DFT results

At the revPBE+D3 level, hcp Ru [P63/mmc] shows a shear modulus of a randomly oriented polycrystal of 221 GPa, a Young's modulus (isotropic average) of 545 GPa, an aggregate Poisson's ratio of 0.236, an elastic stiffness constant C11 of 633 GPa, an elastic stiffness constant C12 of 199 GPa and an elastic stiffness constant C13 of 181 GPa. In experiments on it, the shear modulus is 176 GPa, the Young's modulus is 422 GPa (hcp), the Poisson's ratio is 0.25 (hcp, 298 K, annealed), the C11 is 562.6 GPa (hcp, single crystal, 298 K, adiabatic), the C12 is 187.8 GPa (hcp, single crystal, 298 K) and the C13 is 168.2 GPa (hcp).
According to r²SCAN+rVV10, cubic Eu [Im-3m] has a shear modulus of a randomly oriented polycrystal of 9.97 GPa, a Young's modulus (isotropic average) of 24.8 GPa and an aggregate Poisson's ratio of 0.244. Measurements on Eu (bcc, Im-3m) find a shear modulus of 7.9 GPa (300 K), a Young's modulus of 18.2 GPa (298 K) and a Poisson's ratio of 0.152.
At the BEEF-vdW level, B2 RuAl [Pm-3m] shows a shear modulus of a randomly oriented polycrystal of 105 GPa, a Young's modulus (isotropic average) of 268 GPa, an aggregate Poisson's ratio of 0.276, an elastic stiffness constant C11 of 311 GPa, an elastic stiffness constant C12 of 144 GPa and an elastic stiffness constant C13 of 144 GPa. In the lab, it shows a shear modulus of 106 GPa (polycrystal, experimental column of Table 8), a Young's modulus of 267 GPa and a Poisson's ratio of 0.28 (polycrystal, experimental column of Table 8).
According to PBE+D3, CuAs2O4 [P42/mbc] has a shear modulus of a randomly oriented polycrystal of 9.62 GPa, a Young's modulus (isotropic average) of 26.2 GPa, an aggregate Poisson's ratio of 0.359, an elastic stiffness constant C11 of 29.8 GPa, an elastic stiffness constant C12 of 27.2 GPa and an elastic stiffness constant C13 of 15.8 GPa.
At the optB88-vdW level, cubic BaF2 [Fm-3m] shows a shear modulus of a randomly oriented polycrystal of 24.5 GPa, a Young's modulus (isotropic average) of 64.8 GPa, an aggregate Poisson's ratio of 0.320, an elastic stiffness constant C11 of 92.1 GPa, an elastic stiffness constant C12 of 43.9 GPa and an elastic stiffness constant C13 of 43.9 GPa. In experiments on BaF2 (Fm-3m), the shear modulus is 25.5 GPa, the Young's modulus is 65 GPa (cubic, polycrystal, 293 K), the Poisson's ratio is 0.31 (cubic, polycrystal, 293 K), the C11 is 89.48 GPa (CaF2 type, single crystal, 295 K) and the C12 is 40 GPa (single crystal, 300 K, adiabatic).
According to r²SCAN+D4, monoclinic AgAuTe4 [P2/c] has a shear modulus of a randomly oriented polycrystal of 20.0 GPa, a Young's modulus (isotropic average) of 50.3 GPa, an aggregate Poisson's ratio of 0.254, an elastic stiffness constant C11 of 62.7 GPa, an elastic stiffness constant C12 of 25.5 GPa and an elastic stiffness constant C13 of 23.2 GPa.
At the DFT-r2SCAN level, smithsonite (ZnCO3) shows a shear modulus of a randomly oriented polycrystal of 59.3 GPa, a Young's modulus (isotropic average) of 156 GPa, an aggregate Poisson's ratio of 0.317, an elastic stiffness constant C11 of 274 GPa, an elastic stiffness constant C12 of 120 GPa and an elastic stiffness constant C13 of 91.6 GPa.
According to HSEsol, rock-salt AgBr [Fm-3m] has a shear modulus of a randomly oriented polycrystal of 11.2 GPa, a Young's modulus (isotropic average) of 31.2 GPa, an aggregate Poisson's ratio of 0.393, an elastic stiffness constant C11 of 71.8 GPa, an elastic stiffness constant C12 of 37.1 GPa and an elastic stiffness constant C13 of 37.1 GPa. Experimentally, it has a shear modulus of 8.8 GPa, a Young's modulus of 24.7 GPa, a Poisson's ratio of 0.399 (rock salt, single crystal, 300 K, Hill average of measured single-crystal constants, ultrasonic pulse), a C11 of 56.3 GPa (bromyrite, single crystal, 299 K) and a C12 of 32.8 GPa (cubic, single crystal, 298 K).
At the vdW-DF-cx level, skutterudite CoAs3 shows a shear modulus of a randomly oriented polycrystal of 90.3 GPa, a Young's modulus (isotropic average) of 219 GPa, an aggregate Poisson's ratio of 0.211, an elastic stiffness constant C11 of 266 GPa, an elastic stiffness constant C12 of 56.1 GPa and an elastic stiffness constant C13 of 56.1 GPa.
At the BEEF-vdW level, griceite (LiF) shows a shear modulus of a randomly oriented polycrystal of 45.7 GPa, a Young's modulus (isotropic average) of 111 GPa, an aggregate Poisson's ratio of 0.212, an elastic stiffness constant C11 of 102 GPa, an elastic stiffness constant C12 of 45.2 GPa and an elastic stiffness constant C13 of 45.2 GPa. Experiment gives LiF (Fm-3m) a shear modulus of 49 GPa, a Young's modulus of 110 GPa, a Poisson's ratio of 0.225, a C11 of 117.7 GPa (rock-salt) and a C12 of 43.3 GPa (rock-salt).
At the DFT-r2SCAN level, chalcopyrite CuGaSe2 shows a shear modulus of a randomly oriented polycrystal of 32.3 GPa, a Young's modulus (isotropic average) of 83.9 GPa, an aggregate Poisson's ratio of 0.300, an elastic stiffness constant C11 of 96.5 GPa, an elastic stiffness constant C12 of 55.8 GPa and an elastic stiffness constant C13 of 56.6 GPa.
At the LAK level, rock-salt MgO shows a shear modulus of a randomly oriented polycrystal of 137 GPa, a Young's modulus (isotropic average) of 326 GPa, an aggregate Poisson's ratio of 0.184, an elastic stiffness constant C11 of 317 GPa, an elastic stiffness constant C12 of 99.2 GPa and an elastic stiffness constant C13 of 99.2 GPa. Experimentally, it has a shear modulus of 131 GPa (periclase, 298 K, VRH aggregate from single-crystal moduli), a Young's modulus of 300 GPa (cubic, polycrystal, 293 K), a Poisson's ratio of 0.183 (rock salt, 293 K, Hill average of single-crystal constants, resonance), a C11 of 293 GPa (cubic, single crystal, 298 K) and a C12 of 95.36 GPa.
At the RPBE level, cubic CaB6 [Pm-3m] shows a shear modulus of a randomly oriented polycrystal of 82.8 GPa, a Young's modulus (isotropic average) of 208 GPa, an aggregate Poisson's ratio of 0.257, an elastic stiffness constant C11 of 416 GPa, an elastic stiffness constant C12 of 6.4 GPa and an elastic stiffness constant C13 of 6.4 GPa. Measurements on CaB6 (Pm-3m) find a Young's modulus of 452 GPa (CaB6 type).
At the r²SCAN+D4 level, rock-salt BaO [Fm-3m] shows a shear modulus of a randomly oriented polycrystal of 37.7 GPa, a Young's modulus (isotropic average) of 97.4 GPa, an aggregate Poisson's ratio of 0.290, an elastic stiffness constant C11 of 135 GPa, an elastic stiffness constant C12 of 48.2 GPa and an elastic stiffness constant C13 of 48.2 GPa. Experiment gives BaO (Fm-3m) a shear modulus of 36 GPa (298 K), a Poisson's ratio of 0.256 (rock salt, single crystal, 298 K, Hill average from single-crystal constants, ultrasonic pulse), a C11 of 126.14 GPa (rock salt, 298 K) and a C12 of 50 GPa (experimental value quoted from Madelung's handbook).
At the HSE06+D3 level, rock-salt AgCl [Fm-3m] shows a shear modulus of a randomly oriented polycrystal of 9.55 GPa, a Young's modulus (isotropic average) of 27.0 GPa, an aggregate Poisson's ratio of 0.412, an elastic stiffness constant C11 of 75.9 GPa, an elastic stiffness constant C12 of 38.7 GPa and an elastic stiffness constant C13 of 38.7 GPa. In the lab, it shows a shear modulus of 8.1 GPa (rock salt, 300 K, Hill average of single-crystal constants, ultrasonic pulse), a Young's modulus of 20 GPa, a Poisson's ratio of 0.41 (cerargyrite), a C11 of 60.1 GPa (single crystal, 293 K, ultrasonic) and a C12 of 36.2 GPa (NaCl type, single crystal, 298 K).
At the r²SCAN+D4 level, half-Heusler HfNiSn shows a shear modulus of a randomly oriented polycrystal of 87.8 GPa, a Young's modulus (isotropic average) of 218 GPa, an aggregate Poisson's ratio of 0.241, an elastic stiffness constant C11 of 270 GPa, an elastic stiffness constant C12 of 76.0 GPa and an elastic stiffness constant C13 of 76.0 GPa. When it is measured, the shear modulus is 65.9 GPa (half-Heusler, isotropic polycrystal, printed as c44, RUS), the Young's modulus is 161.1 GPa (half-Heusler, polycrystal, hot-pressed, RUS) and the Poisson's ratio is 0.223 (half-Heusler, polycrystal, hot-pressed).
At the r²SCAN+D3 level, orthorhombic Ba4Ru3O10 [Cmce] shows a shear modulus of a randomly oriented polycrystal of 50.7 GPa, a Young's modulus (isotropic average) of 132 GPa, an aggregate Poisson's ratio of 0.304, an elastic stiffness constant C11 of 190 GPa, an elastic stiffness constant C12 of 78.4 GPa and an elastic stiffness constant C13 of 70.8 GPa.
According to revPBE, Ti3AlC2 MAX phase has a shear modulus of a randomly oriented polycrystal of 124 GPa, a Young's modulus (isotropic average) of 293 GPa, an aggregate Poisson's ratio of 0.180, an elastic stiffness constant C11 of 344 GPa, an elastic stiffness constant C12 of 73.0 GPa and an elastic stiffness constant C13 of 64.4 GPa. Experimentally, it has a shear modulus of 124 GPa (295 K, pulse-echo ultrasound), a Young's modulus of 260 GPa (polycrystal, nanoindentation) and a Poisson's ratio of 0.2 (295 K, pulse-echo ultrasound).
According to rev-vdW-DF2, tetragonal BaMn2P2 [I4/mmm] has a shear modulus of a randomly oriented polycrystal of 50.0 GPa, a Young's modulus (isotropic average) of 127 GPa, an aggregate Poisson's ratio of 0.269, an elastic stiffness constant C11 of 150 GPa, an elastic stiffness constant C12 of 73.1 GPa and an elastic stiffness constant C13 of 65.7 GPa.
According to DFT-HSE06, orthorhombic AlO(OH) [Pmn21] has a shear modulus of a randomly oriented polycrystal of 143 GPa, a Young's modulus (isotropic average) of 334 GPa, an aggregate Poisson's ratio of 0.169, an elastic stiffness constant C11 of 436 GPa, an elastic stiffness constant C12 of 74.1 GPa and an elastic stiffness constant C13 of 107 GPa. Experiment gives AlO(OH) (Pmn21) a shear modulus of 145.2 GPa (single crystal, Brillouin scattering).
At the OFR2 level, cubic PrRu4P12 [Im-3] shows a shear modulus of a randomly oriented polycrystal of 106 GPa, a Young's modulus (isotropic average) of 264 GPa, an aggregate Poisson's ratio of 0.245, an elastic stiffness constant C11 of 312 GPa, an elastic stiffness constant C12 of 102 GPa and an elastic stiffness constant C13 of 102 GPa.
At the rVV10 level, MnAl2O4 spinel shows a shear modulus of a randomly oriented polycrystal of 74.2 GPa, a Young's modulus (isotropic average) of 196 GPa, an aggregate Poisson's ratio of 0.319, an elastic stiffness constant C11 of 253 GPa, an elastic stiffness constant C12 of 144 GPa and an elastic stiffness constant C13 of 144 GPa. As measured, it has a shear modulus of 88.7 GPa (single crystal, Brillouin scattering), a C11 of 271.3 GPa (single crystal, Brillouin scattering) and a C12 of 164.8 GPa (single crystal, Brillouin scattering).
At the B3LYP level, cubic ZrN shows a shear modulus of a randomly oriented polycrystal of 150 GPa, a Young's modulus (isotropic average) of 377 GPa, an aggregate Poisson's ratio of 0.254, an elastic stiffness constant C11 of 524 GPa, an elastic stiffness constant C12 of 122 GPa and an elastic stiffness constant C13 of 122 GPa. When it is measured, the shear modulus is 159 GPa (NaCl type), the Young's modulus is 500 GPa (cubic), the Poisson's ratio is 0.25, the C11 is 471 GPa (rock salt) and the C12 is 88 GPa (295 K, neutron scattering).
According to rev-vdW-DF2, marcasite-type FeSe2 has a shear modulus of a randomly oriented polycrystal of 95.2 GPa, a Young's modulus (isotropic average) of 228 GPa, an aggregate Poisson's ratio of 0.198, an elastic stiffness constant C11 of 225 GPa, an elastic stiffness constant C12 of 48.0 GPa and an elastic stiffness constant C13 of 89.9 GPa.